1. PbCdSe2 [R3m]: rVV10 elastic constant C13 23.25 GPa, elastic constant C33 77.19 GPa, elastic constant C44 5.81 GPa, Poisson's ratio (Hill average) 0.379
2. BaPdZnIn [R3m]: GGA-PBEsol (remark: without LO-TO splitting) highest zone-center phonon 185 cm⁻¹
3. GeSi₉Sn₂ [P3m1], +2.4% uniaxial strain along [0001], other dimensions held: r²SCAN lowest optical phonon at the zone centre (negative if imaginary) 42.75 cm⁻¹
4. BrCa₄ISTe [P2/m]: r²SCAN mean distance from I to its 6 nearest neighbours 3.150 Å, mean distance from Br to its 6 nearest neighbours 3.341 Å
5. ordered Mg₀.₅Zn₀.₅Se₀.₅S₀.₅ [P1]: HSE density 3.714 g/cm³, mean distance to the nearest neighbour 2.411 Å, lattice constant a 3.864 Å, lattice constant b 6.245 Å, lattice constant c 7.664 Å, mean distance from the Zn site to its 4 nearest neighbours 2.445 Å
6. β-beryllium oxide, -1.2% biaxial strain in the (001) plane: r²SCAN energy relative to the unstrained cell 3.044 meV/atom, mean in-plane stress, positive in tension -5.230 GPa
7. Y3PdAg2 [P4/mmm]: HSE (remark: doubtful: it includes the strain energy of another functional's geometry) formation energy -0.56 eV per atom
8. CaMnSn [P4/nmm]: HSE magnetic moment 0.00 μB per atom
9. Au₂CuGa₃Sn₃Zr₃ [P-1], -3% biaxial strain in the (010) plane, other dimensions held: GGA-PBEsol density of states within about 0.4 eV of the Fermi level 0.385 states/eV per atom, energy relative to the unstrained cell 30.56 meV/atom, mean in-plane stress, positive in tension -9.677 GPa
10. As₂CuGa₃Se₂ [P-4m2]: GGA-PBEsol shear modulus (Hill average) 34.60 GPa, Young's modulus (Hill average) 88.85 GPa, elastic constant C11 121.3 GPa, elastic constant C12 31.70 GPa, elastic constant C13 53.09 GPa, elastic constant C33 98.44 GPa
11. AcCuO₆Te [P312], +2.4% shear strain between [11-20] and [0001]: GGA-PBEsol largest spin moment on one atom 0.930 μB, energy relative to the unstrained cell 1.460 meV/atom, shear stress 1.427 GPa
12. BaInNi [P-6m2]: HSE density of states within about 0.2 eV of the Fermi level 0.726 states/eV per atom, mean Fermi velocity 4.495 10⁵ m/s
13. ordered Ba₀.₅Ca₀.₅ [Pm-3m]: PET-OMAD-S (machine-learned potential) (remark: without LO-TO splitting) highest zone-center phonon 125 cm⁻¹
14. InZn₂Zr [P4/mmm]: r²SCAN resistivity from phonons at 300 K (in the basal plane) 15.28 μΩ cm, resistivity from phonons at 300 K (along c) 13.86 μΩ cm, electron-phonon coupling constant λ 0.255, electrons' mean free path at 300 K 12.97 nm
15. In₂N₄ScY [C2/m]: GGA-PBEsol (remark: without LO-TO splitting) highest zone-center phonon 578 cm⁻¹
16. cubic gallium arsenide, +2.4% uniaxial strain along [111]: LDA (remark: without LO-TO splitting) highest zone-center phonon 271 cm⁻¹; vs observed: unstrained GaAs (F-43m): highest zone-centre phonon = 269.1 cm⁻¹ (polycrystal, 295 K, micro-Raman)